Computed values

compound  space group  system  functional  result  experimental value
hexagonal NbAu2  P6/mmm  substitutional Hf on the Nb site, 1 in every 9 substituted  r²SCAN  lattice constant a 4.667 Å; lattice constant c 2.753 Å; mean distance from the doped site to its 14 nearest neighbours 3.005 Å; change in volume per atom 0.600 %  -
ferroelectric RDP (rubidium dihydrogen orthophosphate)  -  substitutional N on the O site (next to 1 H and 1 P), 1 in every 16 substituted  r²SCAN  lattice constant a 10.87 Å; lattice constant b 10.80 Å; lattice constant c 7.326 Å; mean distance from the doped site to its 2 nearest neighbours 1.361 Å; change in volume per atom 1.099 %  -
trigonal Ba3SrTa2O9  P-3m1  substitutional Al on the Ta site, 1 in every 4 substituted  HSE06  lattice constant a 5.869 Å; lattice constant c 7.657 Å; mean distance from the doped site to its 6 nearest neighbours 1.933 Å; change in volume per atom -2.084 %  -
tetragonal Co2HfSi2  I4/mmm  -  PBEsol  lattice constant a 3.689 Å; lattice constant c 9.531 Å  -
hexagonal ruthenium monoboride  P-6m2  -  r²SCAN  lattice constant a 2.858 Å; lattice constant c 2.844 Å  a = 2.851, c = 2.855 Å (experimental value quoted from the source's ref. 10)
rhombohedral MgSc3Fe8  R3m  -  r²SCAN  lattice constant a 4.987 Å; lattice constant c 24.44 Å  -
KNaCd2Sb2  P-3m1  Cs substituting for K, 1 in 4  r²SCAN  lattice constant a 4.863 Å; lattice constant c 9.058 Å; mean distance from the doped site to its 6 nearest neighbours 3.860 Å; change in volume per atom 2.192 %  -
1T-niobium(IV) selenide  -  -  r2SCAN+D3(BJ)  lattice constant a 3.482 Å; lattice constant c 6.253 Å; density 6.343 g/cm³; mean distance to the nearest neighbour 2.599 Å; mean distance from Nb to its 6 nearest neighbours 2.599 Å  a = 3.53, c = 6.29 Å (CdI2 type, listed with 1050 C); NbSe2 (P63/mmc): density 6.3 g/cm³
orthorhombic IrRh3  Pmmm  -  r²SCAN  lattice constant a 2.693 Å; lattice constant b 3.812 Å; lattice constant c 5.388 Å; density 15.04 g/cm³; mean distance to the nearest neighbour 2.684 Å; shortest distance between two atoms 2.676 Å  -
monoclinic PbCd3Se2Te2  Cm  substitutional Sb on the Te site (next to 4 Cd), 1 in every 8 substituted  r²SCAN  lattice constant a 16.28 Å; lattice constant b 4.432 Å; lattice constant c 7.726 Å; mean distance from the doped site to its 4 nearest neighbours 2.827 Å; change in volume per atom -0.741 %  -
tetragonal Ni5SnGe  P4/mmm  substitutional Si on the Ge site, 1 in every 4 substituted  r²SCAN  lattice constant a 3.725 Å; lattice constant c 6.388 Å; mean distance from the doped site to its 8 nearest neighbours 2.278 Å; change in volume per atom -0.815 %  -
Fe2AlB2 MAB phase  -  -  PBEsol  lattice constant a 2.891 Å; lattice constant b 10.99 Å; lattice constant c 2.794 Å  a = 2.926, b = 11.028, c = 2.866 Å (powder X-ray diffraction, on the paper's own axes)
trigonal Sr3VSi2O8  P-3m1  -  r²SCAN  lattice constant a 5.465 Å; lattice constant c 6.978 Å  -
In2AlF6  C2/m  -  r²SCAN  lattice constant a 7.868 Å; lattice constant b 7.183 Å; lattice constant c 4.757 Å; density 4.964 g/cm³; mean distance to the nearest neighbour 1.872 Å; mean distance from Al to its 6 nearest neighbours 1.803 Å  -
rhombohedral Sc2BiSe  R3m  -  r²SCAN  lattice constant a 3.967 Å; lattice constant c 20.96 Å; density 6.588 g/cm³; mean distance to the nearest neighbour 2.819 Å; shortest distance between two atoms 2.739 Å  -
hexagonal EuCdSn  P6_3mc  -  PBEsol  lattice constant a 4.887 Å; lattice constant c 7.587 Å  -